{"compound": "InSc2YN4", "space_group": "I4/mmm", "method": "HSEsol", "calculated E_gap [eV]": 1.57}
{"compound": "rhombohedral WS2", "method": "optB88-vdW", "calculated E_gap [eV]": 1.04, "experiment": "optical gap = 2.07 eV (3R)"}
{"compound": "InAu3", "space_group": "P-3m1", "method": "LDA", "calculated E_gap [eV]": 0.00}
{"compound": "CuSnCaO3", "space_group": "P4mm", "method": "rev-vdW-DF2", "calculated E_gap [eV]": 0.00}
{"compound": "Sn2Cu5Ag", "space_group": "Pm", "system": "+2% biaxial strain in the (010) plane, other dimensions held", "method": "PBEsol", "calculated E_gap [eV]": 0.00}
{"compound": "Al4Ni3", "space_group": "C2/m", "system": "-0.8% uniaxial strain along [100]", "method": "PBEsol", "calculated E_gap [eV]": 0.00}
{"compound": "PbSrTi2O6", "space_group": "Fm-3m", "method": "PBEsol", "calculated E_gap [eV]": 1.95, "experiment": "Pb0.5Sr0.5TiO3 (alloy): optical gap = 3.55 eV (film)"}
{"compound": "AlGaInN3", "space_group": "Cc", "method": "HSE06@PBE", "calculated E_gap [eV]": 2.46}
{"compound": "InPdAg2Au", "space_group": "R3m", "system": "-3.6% biaxial strain in the (0001) plane", "method": "LDA (VWN)", "calculated E_gap [eV]": 0.00}
{"compound": "ZnSnPAs", "space_group": "Pmm2", "system": "+1% uniaxial strain along [010]", "method": "rev-vdW-DF2", "calculated E_gap [eV]": 0.00}
{"compound": "Zn2SiO4", "space_group": "I4/mmm", "method": "RPBE", "calculated E_gap [eV]": 1.54, "experiment": "Zn2SiO4 (willemite, R-3): band gap = 5.4 eV"}
{"compound": "rocksalt BaSe", "space_group": "Fm-3m", "method": "GW (G₀W₀@LDA)", "calculated E_gap [eV]": 2.88, "experiment": "band gap = 3.58 eV"}
{"compound": "Al2Ga3InP6", "space_group": "R3", "system": "+1% uniaxial strain along [1-100], other dimensions held", "method": "PBEsol", "calculated E_gap [eV]": 1.19}
{"compound": "Li4GeSiTe6", "space_group": "Cm", "method": "HSEsol", "calculated E_gap [eV]": 1.37}
{"compound": "ZrMgH3", "space_group": "Cmcm", "method": "AM05", "calculated E_gap [eV]": 0.00}
{"compound": "Ni3Co4Cu", "space_group": "P-4m2", "method": "PBE", "calculated E_gap [eV]": 0.00}